## ordered Ge₀.₂₅Si₀.₇₅ (space group C2/m, #12), (100) surface plane, 19.0 Å layer with hydrogen surface passivation
PBE results
ionization potential: 4.64 eV

## GeP₁₂Si₆Sn₅, sheet
PBEsol results
remark: doubtful
ionization potential: 5.56 eV

## ordered Cs₀.₅Rb₀.₅O (space group Imm2, #44), (100) surface plane, 8.4 Å thick
PBE+D4 results
ionization potential: 1.86 eV

## Bi2Te3 (space group R-3m), sheet, 2 layers
PBE0@PBE results
ionization potential: 5.36 eV
experiment: Bi2Te3 (R-3m): ionisation energy = 5.3 eV (photoemission threshold)

## ordered Hf₀.₅Zr₀.₅S₃ (space group Pm, #6), sheet, 2-layer stack
PBE+D3(BJ) results
remark: doubtful
ionization potential: 5.96 eV

## Ga2NP (space group P3m1), (11-20) surface, 3.5 Å film
PBE results
ionization potential: 5.47 eV

## SSeW (space group Cm, #8), sheet, 2-layer stack
LDA results
remark: doubtful
ionization potential: 5.36 eV

## aluminium nitride, (110) film, ≈11 Å thick, Al → In substitution at the outermost Al sites
PW91 results
ionization potential: 4.48 eV

## RbNaF2 (space group P4/mmm), (110) surface, 13.2 Å film
HSE06@PBE results
ionization potential: 7.26 eV

## rhombohedral tungsten(IV) sulfide, sheet, 1L
r2SCAN+rVV10 results
ionization potential: 5.91 eV
experiment: WS2 (R3m): ionisation energy = 5.74 eV (film, 1 layer)

## GaN₃Sc₂ (space group I4/mmm, #139), (001) surface plane, 19.7 Å thick
LDA results
ionization potential: 3.88 eV

## indium monoarsenide, (110) film, thickness ≈ 9 Å
r2SCAN+rVV10 results
ionization potential: 5.16 eV

## ε-gallium monotelluride (space group P6̄m2, #187), sheet, 1L
PBEsol+D3 results
ionization potential: 5.30 eV
experiment: GaTe (C2/m): ionisation energy = 4.95 eV

## hexagonal cadmium(II) selenide, (101̄0) surface plane, 7.4 Å thick
HSEsol results
ionization potential: 6.22 eV
experiment: CdSe (wurtzite, P63mc): ionisation energy = 6.62 eV (photothreshold)

## monoclinic AlGaO₃, (001) surface plane, 11.0 Å thick
PBE results
ionization potential: 6.76 eV

## zinc-blende gallium mononitride, (110) surface plane, 4.8 Å thick
vdW-DF results
ionization potential: 5.60 eV
experiment: GaN (P63mc): ionisation energy = 7.5 eV (p-type; sum of electron affinity and band gap)

## ordered AlAs₀.₂₅Sb₀.₇₅ (space group R3m, #160), (112̄0) surface plane, 4.3 Å thick
PBEsol results
ionization potential: 5.28 eV

## scandium sesquitelluride (space group R3̄m, #166), sheet, 2-layer stack
vdW-DF-cx results
ionization potential: 5.19 eV

## hafnium dioxide (space group Pca2₁, #29), (010) surface plane, 10.0 Å thick
PBEsol results
ionization potential: 7.11 eV

## NiSnBr6 (space group R3), sheet, 1 layer
HSEsol results
ionization potential: 7.74 eV

## LiH (space group Fm-3m), (110) surface, 9.9 Å film
PBEsol results
ionization potential: 4.14 eV

## ordered GaSe₀.₅S₀.₅ (space group C2/m, #12), sheet, 2-layer stack
LDA results
ionization potential: 5.84 eV

## BiGeSbTe₄ (space group R3m, #160), sheet, 1L
LDA results
remark: doubtful
ionization potential: 4.85 eV

## MgAl2H8, neutral Al vacancy in a sheet, 44-atom cell
PBE+D3(BJ) results
remark: doubtful
ionization potential: 6.10 eV